According to PBEsol, MgS2 in Pa-3 has a volume of 18.6 Å³/atom.
At the PBEsol level, PbGaAlSe4 in No. 125 shows a volume of 25.5 Å³/atom.
At the SevenNet-l3i5 (machine-learned potential) level, Ta2VB4 in No. 71 shows a volume of 10.0 Å³/atom.
At the r2SCAN+rVV10 level, K4NiSb2S8 in No. 2 shows a volume of 27.4 Å³/atom.
According to PET-OMat-S+D3(BJ) (machine-learned potential), TeO3 in R-3c (at 4 GPa) has a volume of 11.3 Å³/atom. When TeO3 (R-3c) at ambient pressure is measured, the volume is 11.27 Å³/atom (diffraction).
According to WC, VNi2Zn in No. 123 has a volume of 11.5 Å³/atom.
At the PBE0 level, HfHgS2 in No. 166 shows a volume of 30.1 Å³/atom.
At the r2SCAN level, scheelite-type SrMoO4 in I41/a shows a volume of 14.7 Å³/atom. Measurements on it find a volume of 14.59 Å³/atom (diffraction).
According to rev-vdW-DF2, Al5PAsSb3 in Imm2 (at 1 GPa) has a volume of 26.0 Å³/atom.
At the rev-vdW-DF2 level, La4AsPCl4 in C2/m shows a volume of 29.0 Å³/atom.
At the PBEsol level, MgCaZn3Se5 in No. 44 shows a volume of 25.2 Å³/atom.
According to PET-MAD-S 1.6 (machine-learned potential), zinc-blende BP in No. 216 has a volume of 11.7 Å³/atom. Measurements on BP (F-43m) find a volume of 11.77 Å³/atom (diffraction).
At the r2SCAN level, V2AlC MAX phase in P63/mmc shows a volume of 11.8 Å³/atom.
According to r2SCAN+rVV10, SiC in P-6m2 (at 1 GPa) has a volume of 13.6 Å³/atom. In the lab, SiC (R3m) at ambient pressure shows a volume of 10.35 Å³/atom (diffraction).
According to PET-OMat-S (machine-learned potential), beta-Cr2N has a volume of 9.6 Å³/atom. When Cr2N (P-31m) is measured, the volume is 9.97 Å³/atom (diffraction).
According to HSE06, Pd2AuZn3 in P4/mmm (at 10 GPa) has a volume of 13.9 Å³/atom.
At the HSE06 level, La4In4SeS in No. 12 shows a volume of 28.5 Å³/atom.
At the PET-OMat-S (machine-learned potential) level, RhNiP in No. 129 shows a volume of 12.1 Å³/atom.
At the r2SCAN+rVV10 level, HfTiSn2C4 in No. 156 shows a volume of 15.2 Å³/atom.
According to r2SCAN, TiFeO3 in No. 38 has a volume of 11.7 Å³/atom. Experiment gives TiFeO3 (R-3) a volume of 10.53 Å³/atom (diffraction).
According to revTPSS, Zn3SSeTe in No. 44 has a volume of 22.9 Å³/atom.
At the optB86b-vdW level, CdPt5P in No. 123 shows a volume of 15.9 Å³/atom.
According to optB88-vdW, Ti4ZnInN2 in No. 187 has a volume of 13.9 Å³/atom.
At the HISS level, MoPt2 in No. 71 (+1.6% biaxial strain in the (100) plane) shows a volume of 15.1 Å³/atom. In the lab, unstrained MoPt2 (Immm) shows a volume of 14.77 Å³/atom (diffraction).